According to r2SCAN, Ti$_{2}$VCN$_{2}$ (C2/m, monoclinic) (C2/m ordering) has a density of states N(E) averaged over approximately E$_{F}$ ± 0.4 eV of 0.417 states/eV per atom.
According to PBEsol, K$_{6}$S$_{2}$HCl (C2, monoclinic) has a formation energy per atom of -0.95 eV per atom.
At the LDA level, CdHgBr$_{4}$ (C2/m, monoclinic) (remark: doubtful) shows a harmonic mean of the directional hole effective masses of 0.827 m_0.
According to WC, Ga$_{2}$NP (P3m1, trigonal) has a mean atomic volume of 15.8 Å3/atom.
According to LDA, KBBF (KBe2BO3F2) (R32) has a computed smallest valence-to-conduction band gap at the same k-point of 5.716 eV. In experiments on KBe2BO3F2 (R32), the optical gap is 9.7 eV (7 K, lowest).
According to PBE, In$_{3}$GaP$_{2}$As$_{2}$ (Cm, monoclinic) has a lattice parameter along the a axis of 13.96 Å, a unit-cell parameter b of 4.205 Å, a c of 7.323 Å, a ρ of 4.910 g/cm3, a mean NN distance of 2.522 Å and a cell angle beta (conventional cell) of 99.97 degrees.
At the PBE level, CrNi4Tl (P3m1) shows a mean atomic volume of 13.2 Å3/atom.
At the PET-MAD-S 1.6 (machine-learned potential) level, Na2KS3 (Amm2) shows a formation energy per atom of -1.06 eV per atom.
At the PBE+U level, Eu$_{2}$Pt$_{6}$As$_{3}$ (I4$_{1}$/amd, tetragonal) shows a largest atomic spin magnetic moment of 6.700 Bohr magnetons.
According to PET-OMat-S (machine-learned potential), Zr$_{2}$InS$_{3}$ (P$\bar{3}$m1, trigonal) (remark: without LO-TO splitting) has a highest optical phonon frequency at Γ of 364 cm⁻¹.
At the PBEsol level, Zr6PtGa2 (P-62m) shows a formation energy per atom of -0.58 eV per atom.
According to PBE, monoclinic AlNbO$_{4}$ (uniaxial [001] strain of -1%) has an effective mass of electrons of 1.28 m_0.